First-principles data

bcc Fe (Im-3m) by DFT (r2SCAN) => crystal density 7.88 g cm⁻³, decomposition energy ΔEd (compound minus competing phases) 0 meV atom⁻¹, cohesive energy 4.66 eV atom⁻¹, DOS at the Fermi level 0.73 per eV per atom [observed: density 7.86 g/cm³ (α (bcc)), cohesive energy 4.29 eV per atom (0 K)]
Ba₂NiMoO₆ (#164) by r2SCAN+U => magnetization M 0.0 μB/atom
CsRuO3 (P-6m2) by r2SCAN+rVV10 => largest atomic magnetic moment 0.53 μB, spontaneous magnetization 0.14 T
PrOs3B2 (P6/mmm) by DFT-PBE => bulk modulus K 248 GPa
Hf₅Ir₁₁Pd₂Pt₂ (#123) by DFT (r2SCAN) => volume per atom 15 Å³ per atom
Na₁₃Ni₇O₂₀ (#2) by r2SCAN+U (remark: the magnetic order is undecided) => largest atomic magnetic moment 1.10 μB, spontaneous magnetization 0.03 T, energy of the lowest non-ferromagnetic order relative to the ferromagnetic state 0.0 meV per magnetic atom
EuZn2Si2 (I4/mmm) by DFT (r2SCAN) => magnetization M 1.4 μB/atom
CoFeO₂(OH)₂ (#6) by r2SCAN+rVV10 => volume per atom 8 Å³ per atom
KNi₂Sn₅As₃ (#160) by DFT (r2SCAN) => volume per atom 24 Å³ per atom
alpha-Mn₂SiO₄ by hybrid DFT (HSE06) => volume per atom 12 Å³ per atom [observed: volume 11.62 Å³/atom (diffraction)]
NbRhSn half-Heusler by r2SCAN+rVV10 => crystal density 8.99 g cm⁻³, decomposition energy ΔEd (compound minus competing phases) -148 meV atom⁻¹, cohesive energy 5.94 eV atom⁻¹ [observed: density 9.06 g/cm³ (AgAsMg type, powder, X-ray density)]
Tl₂HgSnSe₄ (#21) by r2SCAN+rVV10 => shear modulus 13 GPa, Young's modulus of elasticity 36 GPa